Within DFT-PBEsol, MgTiO3 (space group P4mm) (at 2.5 GPa) is found to have a cell volume per atom of 11.8 Å³/atom. Experimentally, MgTiO3 (R-3) at ambient pressure has a volume of 10.25 Å³/atom (diffraction).
Pb<sub>2</sub>RuTaO<sub>6</sub> (space group Pmm2, orthorhombic) was studied in LAK, where its magnetization M equals 0.10 μB/atom.
ZrSi<sub>2</sub>O<sub>6</sub> (space group C2, monoclinic) (uniaxially strained by +2% along [100]) was studied in DFT-PBE, where its cell parameter a equals 10.18 Å, its lattice constant b equals 4.989 Å, its cell parameter along the c axis equals 5.834 Å, its calculated density equals 2.729 g/cm³, its mean nearest-neighbor separation equals 1.671 Å and its smallest first-neighbour distance of silicon equals 1.632 Å.
Pt<sub>5</sub>InP (space group P4/mmm, tetragonal) (under biaxial strain of +1% in the (110) plane) was studied in DFT-PBE, where its density of electronic states g(E) within roughly 0.2 eV on either side of the Fermi level equals 0.208 states/eV per atom, its ΔE vs. the undeformed cell equals 3.714 meV per atom and its average in-plane stress (σ<sub>xx</sub> + σ<sub>yy</sub>)/2 (tensile > 0) equals 3.656 GPa.
Within DFT (LDA), HfMoSe4 (space group P-3m1) is found to have a computed band gap of 0.00 eV.
Hg<sub>4</sub>Zn<sub>4</sub>S<sub>7</sub>Se (space group P3m1, trigonal) was studied in PET-OMat-S (machine-learned potential) (remark: without LO-TO splitting), where its maximum zone-center phonon frequency (no LO-TO splitting) equals 314 cm-1.
B2 cobalt monosilicide was studied in PW91, where its density of electronic states g(E) within roughly 0.2 eV on either side of the Fermi level equals 0.867 states/eV per atom, its ⟨v<sub>F</sub>⟩ equals 2.529 10⁵ m/s, its spin polarisation near the Fermi level equals -55.21 % and its largest atomic spin magnetic moment equals 0.517 μ_B.
Within DFT-PBE, Cs2NiO2 (space group I4/mmm) is found to have a magnetization M of 0.40 μB/atom.
LaIrGe (space group I4<sub>1</sub>md, tetragonal) (uniaxially strained by -1.6% along [001]) was studied in DFT-r2SCAN, where its average strain perpendicular to the loading direction equals 0.673 %.
Within DFT (LDA), wurtzite aluminum nitride (uniaxially strained by -1.6% along [0001]) is found to have a cell volume per atom of 10.2 Å³/atom. Experimentally, unstrained AlN (P63mc) has a volume of 10.43 Å³/atom (diffraction).
LiNbO3-type nickel titanate (under biaxial strain of +1% in the (0001) plane) was studied in rigid-ion Morse (force field), where its ΔE vs. the undeformed cell equals 2.512 meV per atom and its average in-plane stress (σ<sub>xx</sub> + σ<sub>yy</sub>)/2 (tensile > 0) equals 3.920 GPa.
Within DFT-PBEsol, wurtzite boron nitride (under biaxial strain of +2% in the (11-20) plane, other dimensions fixed) is found to have a mean nearest-neighbor separation of 1.571 Å, a smallest first-neighbour distance of boron of 1.571 Å and a longest B–X distance (X = first-shell neighbor) of 1.608 Å.
Within GLLB-SC, Cd<sub>2</sub>Sn<sub>2</sub>S<sub>3</sub>Se (space group Cm, monoclinic) (remark: doubtful) is found to have an electron effective mass m* of 0.23 m0.
TiNi<sub>3</sub>Si<sub>3</sub>Ge (space group Pm, monoclinic) was studied in DFT-PBE, where its mean first-shell distance at the Ni site equals 2.560 Å.
Within DFT-PBEsol, LiScS<sub>2</sub> (space group P-6m2, hexagonal) is found to have a formation energy from the elements of -1.63 eV atom⁻¹.
Within DFT-PBEsol, Li<sub>2</sub>SbBiO<sub>6</sub> (space group R3, rhombohedral) (remark: doubtful) is found to have a directional harmonic mean hole mass ⟨1/m<sub>h</sub>*⟩⁻¹ of 3.384 m0.
Within DFT-PBE, SnGe<sub>2</sub>SiO<sub>8</sub> (space group Cmm2, orthorhombic) (under biaxial strain of +2% in the (001) plane, other dimensions fixed) is found to have a mean nearest-neighbor separation of 1.885 Å, a smallest first-neighbour distance of oxygen of 1.829 Å and a longest O–X distance (X = first-shell neighbor) of 2.316 Å.
Within HSE06@PBE, SnGeO<sub>4</sub> (space group P2<sub>1</sub>/c, monoclinic) (under biaxial strain of +0.5% in the (001) plane) is found to have a computed minimum direct band gap of 2.387 eV.
Within DFT-PBEsol, HfZrMoN<sub>3</sub> (space group I4mm, tetragonal) is found to have a cell volume per atom of 11.1 Å³/atom.
Mo3ReS8 (space group P-6m2, hexagonal) (+2% [11-20] uniaxial strain) was studied in DFT-r2SCAN, where its density of electronic states g(E) within roughly 0.4 eV on either side of the Fermi level equals 0.249 states/eV per atom.
Al<sub>5</sub>N<sub>4</sub>As (space group I-4, tetragonal) was studied in DFT-r2SCAN, where its K<sub>0</sub> equals 167 GPa.
Within DFT-HSE06, hexagonal gadolinium oxide (under biaxial strain of +2% in the (0001) plane, other dimensions fixed) is found to have a largest atomic spin magnetic moment of 6.847 μ_B.
BeTe<sub>3</sub> (space group P-42<sub>1</sub>m, tetragonal) was studied in PET-OMat-S (machine-learned potential) (remark: doubtful: it relaxed to a cell whose proportions differ from the given one's by over 8%), where its cell volume per atom equals 31.3 Å³/atom.
Within DFT (LDA), Fe<sub>2</sub>CoNi (space group Pmmm, orthorhombic) is found to have a magnetization M of 1.51 μB/atom.